DFT results

Mn2AlB2 MAB phase (space group Cmmm), -1% uniaxial strain along [001]
functional: HSE
net magnetic moment: 0.20 μB per atom

Ba$_{2}$MnO$_{3}$ (space group P$\bar{3}$m1)
functional: SCAN
net magnetic moment: 0.83 μB per atom

Mn$_{3}$Hg$_{3}$S$_{4}$Te$_{2}$ (space group P3m1), on the lattice of Zn3Hg3S4Te2
functional: HSE
net magnetic moment: 1.25 μB per atom

CuCo$_{2}$CrO$_{4}$ (space group C2/m), +2.4% biaxial strain in the (001) plane
functional: r²SCAN
remark: doubtful: the run may have ended in a false, metastable or unconverged electronic or spin state
net magnetic moment: 1.01 μB per atom

ErZrCo$_{2}$ (space group Fm$\bar{3}$m), +1.5% biaxial strain in the (110) plane
functional: GGA-PBEsol
net magnetic moment: 0.93 μB per atom

MnN (manganese mononitride) (space group I4/mmm), +1% biaxial strain in the (100) plane
functional: DFT-LDA
net magnetic moment: 0.00 μB per atom

PdNi$_{2}$In (space group P4/mmm)
functional: r2SCAN-L
net magnetic moment: 0.18 μB per atom

Co$_{5}$NiO$_{8}$ (space group R3m)
functional: PBE+U
net magnetic moment: 0.07 μB per atom

BaRhF$_{6}$ (barium hexafluoridorhodate(IV)) (space group R$\bar{3}$m)
functional: AM05
remark: doubtful: the smearing may have much effect on the result
net magnetic moment: 0.12 μB per atom

VFeIrNi (space group Pmmm), -1% biaxial strain in the (001) plane
functional: r²SCAN
remark: doubtful
net magnetic moment: 0.42 μB per atom

Li4FeAs2 (space group Immm)
functional: DFT-LDA
net magnetic moment: 0.38 μB per atom

Rb$_{2}$CoF$_{4}$ (space group I4/mmm), +2% uniaxial strain along [110]
functional: GGA-PBEsol
net magnetic moment: 0.43 μB per atom

Tl4RuO4 (space group C2/m)
functional: HSE
net magnetic moment: 0.22 μB per atom

perovskite lutetium nickelate (space group Pnma), +6.75% shear strain between [010] and [100]
functional: GGA-PBEsol
net magnetic moment: 0.17 μB per atom

ZrRuCoGe (space group F$\bar{4}$3m)
functional: DFT-LDA
net magnetic moment: 0.19 μB per atom

LaCoNb$_{2}$O$_{7}$Br (space group P4/mmm), +1.5% biaxial strain in the (001) plane
functional: LAK
net magnetic moment: 0.25 μB per atom

MnPd4Au (space group P-1)
functional: HSE12s
net magnetic moment: 0.00 μB per atom

W$_{3}$VS$_{6}$Se$_{2}$ (space group P3m1)
functional: r2SCAN+D3(BJ)
net magnetic moment: 0.08 μB per atom

L12 CoPt$_{3}$, -0.75% uniaxial strain along [110]
functional: GGA-PBEsol
remark: doubtful
net magnetic moment: 0.70 μB per atom
expt.: unstrained Co0.25Pt0.75 (Pm-3m): saturation moment per atom = 0.61 μB

EuCu$_{4}$P$_{3}$ (space group P4/mmm)
functional: optPBE-vdW
net magnetic moment: 0.83 μB per atom

Fe$_{2}$NiPdTe$_{8}$ (space group C2/m), on the lattice of Fe2PdPtTe8
functional: GAM
net magnetic moment: 0.22 μB per atom

Mn$_{2}$CoGe (space group P4/mmm)
functional: optPBE-vdW
net magnetic moment: 1.33 μB per atom
expt.: Mn2CoGe (F-43m): saturation moment per atom = 0.7475 μB (polycrystal, 5 K, SQUID)

TiFe$_{2}$Al (space group P4/mmm)
functional: BEEF-vdW
net magnetic moment: 0.17 μB per atom
expt.: TiFe2Al (phase not stated): saturation moment per atom = 0.0275 μB (4.2 K)

Cr$_{3}$Ge (space group Fm$\bar{3}$m), -0.5% biaxial strain in the (111) plane
functional: r²SCAN
net magnetic moment: 0.50 μB per atom

Ir$_{5}$Co (space group Amm2), spins up-down-up-down
functional: BLYP
net magnetic moment: 0.00 μB per atom

NbMoCo6 (space group P4/mmm)
functional: DFT-LDA
net magnetic moment: 0.38 μB per atom

Ru$_{2}$CoPt$_{4}$Ti (space group P4/mmm)
functional: HSE
remark: not the ground state
net magnetic moment: 0.72 μB per atom

HfTa$_{2}$Fe$_{3}$ (space group P4/mmm)
functional: DFT-LDA
net magnetic moment: 0.30 μB per atom

Mn$_{2}$Pd$_{3}$Ni (space group C2/m)
functional: DFT-LDA
net magnetic moment: 1.51 μB per atom

V$_{9}$O$_{17}$ (space group P$\bar{1}$)
functional: r2SCAN-L
net magnetic moment: 0.42 μB per atom

Dy$_{2}$O$_{2}$Se (space group P$\bar{3}$m1)
functional: HSE
net magnetic moment: 2.00 μB per atom

Co8NiAg (space group P3m1), +3% biaxial strain in the (11-20) plane
functional: DFT-LDA
net magnetic moment: 1.33 μB per atom